Simulation summary

We ran PET-OMat-S (machine-learned potential) on Cu substituting for Mg (Cu_Mg) in rutile MgF2 [P42/mnm, tetragonal] (under -2.4% of biaxial strain in the (001) plane, 1 in 8) and found that its energy of substitution is 6.2 eV.
When a sheet of Ge4Te3Se is calculated with DFT-PBE, the average nearest-neighbor distance ⟨dNN⟩ is 2.662 Å, the thickness excluding van der Waals radii is 3.079 Å, the unit cell dimension a is 8.396 Å, the lattice parameter b is 8.717 Å, the average distance from Se to its 3 nearest neighbors is 2.605 Å and the average distance from Te to its 3 nearest neighbors is 2.845 Å.
When F substituting for O (F_O) (3-fold site) in Ba2LaNbO6 [C2/m, monoclinic] (1 in 18) is calculated with DFT-PBE, the energy of substitution is 0.2 eV.
When the (010) surface of Pb2ZrTiO6 [Amm2] (12.0 Å film) is calculated with DFT-PBEsol, the average nearest-neighbor distance ⟨dNN⟩ is 2.033 Å, the film thickness measured between the outermost atomic centers is 11.65 Å and the minimum interatomic distance is 1.757 Å.
When a neutral Al vacancy (next to 1 As and 3 P) in In2Al2P3As [Pm] (32-atom cell) is calculated with DFT-PBEsol (remark: doubtful: the moment doesn't fit the electron count, so bands are partly filled on this k-mesh), the total magnetization of the cell is 0.613 Bohr magnetons and the largest atomic spin magnetic moment is 0.040 Bohr magnetons.
When a neutral O interstitial in Hf5CN4 [R-3m] (30-atom cell, from the pure elements) is calculated with SevenNet-0 (machine-learned potential), the formation enthalpy is -1.5 eV.
When ordered Hf0.5Zr0.5GeO4 [I-4m2, tetragonal] is calculated with DFT-PBE, the E_form is -2.6 eV per atom.
When the (11-20) surface of Sc2Y [R-3m] (5.0 Å film) is calculated with DFT-PBEsol, the E_vac − EF is 3.0 eV.
We ran DFT (LDA) on 4H-CdI2 and found that its volume per atom is 33 Å³ per atom. Measurements on CdI2 (P3m1) find a volume of 35.45 Å³/atom (diffraction).
We ran DFT (LDA) on the hcp Sc(10-10) surface (17.2 Å film) and found that its DOS near EF (about ±0.2 eV) is 2.047 states/eV per atom.
When ordered Ba0.8Sr0.2 [I4/m, tetragonal] is calculated with PET-MAD-S 1.6 (machine-learned potential), the bulk modulus B0 is 8 GPa.
When Ge substituting for Al (Ge_Al) in AlSb [P3m1, trigonal] (1 in 18) is calculated with HSE06+D3(BJ), the largest atomic spin magnetic moment is 0.116 Bohr magnetons.
When the ordered Si1.5Ge0.5C(110) surface [C2221, orthorhombic] (13.7 Å film) is calculated with DFT-PBE, the ionization energy is 4.7 eV.
When a sheet of TaTe2 [P63/mmc] (1 layer) is calculated with PBE+D3(BJ), the E_form is -0.2 eV per atom.
When NiFe [C2] is calculated with DFT-PBEsol, the DOS near EF (about ±0.4 eV) is 1.018 states/eV per atom, the spin polarization near EF is -41.26 % and the largest atomic spin magnetic moment is 2.572 Bohr magnetons. In the lab, NiFe (alloy, Fm-3m) shows an ordered moment of 2.6 μB (for Fe, neutron diffuse scattering).
When Hg substituting for Ga (Hg_Ga) in ordered Ga0.5Al0.5 [R-3m, rhombohedral] (1 in 25) is calculated with DFT (LDA) (remark: doubtful), the DOS near EF (about ±0.4 eV) is 0.365 states/eV per atom.